Within MACE-MPA-0 (machine-learned potential), Ta3MnS6 (space group P63/mcm) is found to have a mean atomic volume of 17.9 Å³/atom.
Within Stillinger-Weber (force field), CdHgSeTe (space group P3m1) is found to have a mean atomic volume of 30.9 Å³/atom.
CsCl-type nickel monoaluminide was studied in r2SCAN meta-GGA, where its mean atomic volume equals 11.8 Å³/atom. As measured, it has a volume of 11.96 Å³/atom (diffraction).
CdS (space group Cmc21) was studied in DFT (PBEsol), where its mean atomic volume equals 24.9 Å³/atom. In the lab, CdS (F-43m) shows a volume of 24.81 Å³/atom (diffraction).